Computed values

Ni7Zn2Ga3 (space group Fmmm) was studied in r2SCAN, where its volume equals 12 Å³/atom. ordered Mg0.5Hg0.5SiAs2 (space group I-4) was studied in r2SCANh, where its volume equals 23 Å³/atom. Within r2SCAN+rVV10, Sc2BiAs (space group R-3m) is found to have a volume of 23 Å³/atom. Tc2Al (space group I4/mmm) was studied in PBEsol, where its volume equals 14 Å³/atom. Within PBEsol, Heusler ScPd2In (space group Fm-3m) is found to have a volume of 17 Å³/atom. Within r2SCAN, LiSr2Fe2N3 (space group C2/c) is found to have a volume of 15 Å³/atom. Within r2SCAN+rVV10, Pb2Bi2O2S3 (space group C2/m) is found to have a volume of 22 Å³/atom. Within vdW-DF-cx, Ta5SeS (space group I4mm) is found to have a volume of 17 Å³/atom. Within vdW-DF-cx, Bi2OTe2 (space group P4/nmm) is found to have a volume of 28 Å³/atom. Within r2SCAN, Ni6ZnSn (space group P-6m2) is found to have a volume of 12 Å³/atom. Within r2SCAN+rVV10, La3Ga11 (space group Immm) is found to have a volume of 20 Å³/atom. HoPtGe (space group Pnma) was studied in r2SCAN, where its volume equals 19 Å³/atom. Ga2GeO4F2 (space group Pnma) was studied in HSE06, where its volume equals 11 Å³/atom. Ag2HgSiTeS3 (space group Cm) was studied in r2SCAN, where its volume equals 24 Å³/atom. Within r2SCAN, La5B4N9 (space group Pbcm) is found to have a volume of 13 Å³/atom. Within PBEsol, BaCuBi (space group P63/mmc) is found to have a volume of 30 Å³/atom. As measured, BaCuBi (P63/mmc) has a volume of 30.43 Å³/atom (diffraction). Zn2InSbN4 (space group Pmn21) was studied in HSE06, where its volume equals 13 Å³/atom. Na4Mn3Sb2O10 (space group P-1) was studied in r2SCAN+U, where its volume equals 12 Å³/atom. La2Pd2In (space group P4/mbm) was studied in r2SCAN, where its volume equals 25 Å³/atom. Gd2W2O9 (space group P21/c) was studied in r2SCAN, where its volume equals 12 Å³/atom. Within optB86b-vdW, dizirconium silicide (space group I4/mcm) is found to have a volume of 19 Å³/atom. Experimentally, Zr2Si (I4/mcm) has a volume of 19.39 Å³/atom (diffraction). FeAs2O6 (space group P-31m) was studied in r2SCAN+U, where its volume equals 10 Å³/atom. Within r2SCAN, 3C-silicon carbide (space group F-43m) is found to have a volume of 10 Å³/atom. As measured, it has a volume of 10.35 Å³/atom (diffraction). Within r2SCAN, AgCuSe3 (space group C2/c) is found to have a volume of 23 Å³/atom. MgTi(BO3)2 (space group R-3) was studied in r2SCAN, where its volume equals 9 Å³/atom. Within r2SCAN, FeAs4 (space group P21/c) is found to have a volume of 18 Å³/atom. Within r2SCAN, La5CS4 (space group I4/m) is found to have a volume of 25 Å³/atom. Ba3Sc2Cr2As2O5 (space group I4/mmm) was studied in r2SCAN, where its volume equals 18 Å³/atom. CuCd2GaTe4 (space group I-4) was studied in HSE06, where its volume equals 31 Å³/atom. Within r2SCAN+U, iron antimonate (space group Cmmm) is found to have a volume of 11 Å³/atom. Within r2SCAN, Zr3Cd2O (space group P4132) is found to have a volume of 18 Å³/atom. BaTiOF4 (space group Pca21) was studied in HSE06, where its volume equals 16 Å³/atom. In the lab, BaTiOF4 (Pbcm) shows a volume of 14.02 Å³/atom (diffraction).